Calculated properties

Q: What does PBEsol give for ordered In0.5Ga0.25Al0.25P (P3m1, #156) (pressure: 6 GPa)?
A: The calculated smallest direct gap is 0.854 eV.

Q: What does PBEsol on HSE06 bands + spin-orbit coupling give for rutile tin dioxide (P4_2/mnm, #136) (sheared by +3% between the [001] and [110] axes)?
A: The electron mobility at 300 K (mean over directions) is 372.8 cm²/(V s).
In the lab, SnO2 (rutile, P42/mnm) shows an electron mobility of 240 cm²/(V s) (highest reported, undoped).

Task: estimate the PBEsol result for Ru2Si3 (P63/mmc).
Answer: lowest optical phonon at the zone centre (negative if imaginary) 93.96 cm⁻¹

Q: What does HSE06 give for ordered Mg0.25Zn0.75Se (P-43m, #215)?
A: The lowest optical phonon at the zone centre (negative if imaginary) is 66.73 cm⁻¹.

Q: What does PBEsol give for strontium orthostannate (Cmce, #64) (pressure: 10 GPa) (remark: without LO-TO splitting)?
A: The highest zone-center phonon frequency is 826 cm-1.

Q: What does r2SCAN give for ordered TiPtNiIn0.5Al0.5 (P-4m2, #115)?
A: The volume is 14.7 Å³/atom.

Task: estimate the rMS-RPBEl result for the Ta-V-W-Ru compound Ta2V2WRu (P4mm, #99).
Answer: calculated band gap 0.00 eV

Q: What does optPBE-vdW give for InGaSe2Te (Cm, #8) (-0.75% biaxial strain parallel to (001)) (remark: without LO-TO splitting)?
A: The highest zone-center phonon frequency is 274 cm-1.

Task: estimate the SOGGA11 result for the Nb-Pt compound NbPt2 (Immm, #71) (+0.8% biaxial strain parallel to (001)).
Answer: volume 15.9 Å³/atom
Experimentally, unstrained NbPt2 (Immm) has a volume of 15.60 Å³/atom (diffraction).

Q: What does PBEsol give for the Nb-Ir-Ni compound Nb3IrNi2 (P4/mmm, #123)?
A: The volume is 14.5 Å³/atom.

Q: What does r2SCAN give for the Pt-Zn compound Pt5Zn3 (R-3m, #166)?
A: The calculated band gap is 0.00 eV.

Task: estimate the HSE06 result for Sc3AlN4 (Pm-3m) (at 15 GPa).
Answer: calculated smallest direct gap 1.306 eV